First-principles data

formula	space group	method	volume [Å³ per atom]	experiment
AgPbSbS3	P21/c	DFT-r2SCAN	24.7	volume = 23.67 Å³/atom (diffraction)
orthorhombic NbFeP	No. 62	DFT-r2SCAN	12.6	-
trigonal TlPt₂S₃	No. 164	DFT-HSE06	22.9	-
tetragonal Tl₄Mg₃F₁₀	No. 139	DFT-r2SCAN	14.7	-